First-principles data

Task: estimate the DFT-r2SCAN result for the (001) surface of Ni3Cd2Ga2 [I4/mmm] (no spin).
Answer: work function 4.02 eV

Task: estimate the DFT-r2SCAN result for the Ba-La-Bi compound Ba2La2Bi3 [R-3m, no. 166] (remark: the magnetic order is undecided).
Answer: magnetic moment 0.14 μB per atom

Task: estimate the r2SCAN+rVV10 result for CsScTe2 [R-3m].
Answer: density 5.07 g/cm³, energy above competing phases -34 meV/atom and cohesive energy 3.98 eV/atom

Q: What does r2SCAN+rVV10 give for strontium yttrium oxide (SrY3O5) [Cmcm, no. 63]?
A: The bulk modulus is 135 GPa.

Q: What does r2SCAN+rVV10 give for Ti2Fe2TeSe(101) [P-4m2, no. 115] (without spin polarization) (remark: may be polar)?
A: The surface energy is 1.80 J/m².

Q: What does DFT-r2SCAN give for orthorhombic SiS2(100)?
A: The surface energy is 0.03 J/m².

Task: estimate the r2SCAN+rVV10 result for Si2CN4 [Aea2, no. 41].
Answer: volume 13.1 Å³ per atom

Task: estimate the DFT-r2SCAN result for the (001) surface of CsNaSiAs2 [Fddd].
Answer: surface energy 0.21 J/m²

Task: estimate the DFT-r2SCAN result for barium niobium oxide (BaNb2O6) [P-3, no. 147].
Answer: volume 15.7 Å³ per atom
Experimentally, BaNb2O6 (P21/c) has a volume of 13.86 Å³/atom (diffraction).

Q: What does DFT-r2SCAN give for barium cobalt nitride (BaCo3N2) [P-3m1, no. 164]?
A: The lead of the lowest order, collinear or not, over parallel spins is 21 meV per magnetic atom.

Task: estimate the r2SCAN+rVV10 result for orthorhombic InAgS2.
Answer: bulk modulus 61 GPa
In the lab, InAgS2 (chalcopyrite, I-42d) shows a bulk modulus of 54.1 GPa.

Q: What does DFT-r2SCAN give for orthorhombic ZnGeN2 [Pna21]?
A: The volume is 11.3 Å³ per atom.
As measured, ZnGeN2 (Pna21) has a volume of 11.40 Å³/atom (diffraction).